Calculations on a (101̄0)-oriented Fe2P-type Pd₂Ge surface (film 5.8 angstroms in thickness) with DFT-LDA yield an electron work function of 5.0 eV.
Calculations on the (010) surface of VTaNbC3 (space group Imm2) (8.7 Å film) with DFT-LDA yield an electron work function of 4.0 eV.
With DFT (PBE), we obtain for the (110) surface of B2 NiAl (space group Pm-3m) (6.1 Å film) an electron work function of 4.6 eV. When the (110) surface of NiAl (Pm-3m) is measured, the work function is 4.8 eV (single crystal, (110) face).
Calculations on a (110)-oriented L21 MnAu₂Al surface (film 6.8 angstroms in thickness) with DFT-LDA yield an electron work function of 4.8 eV.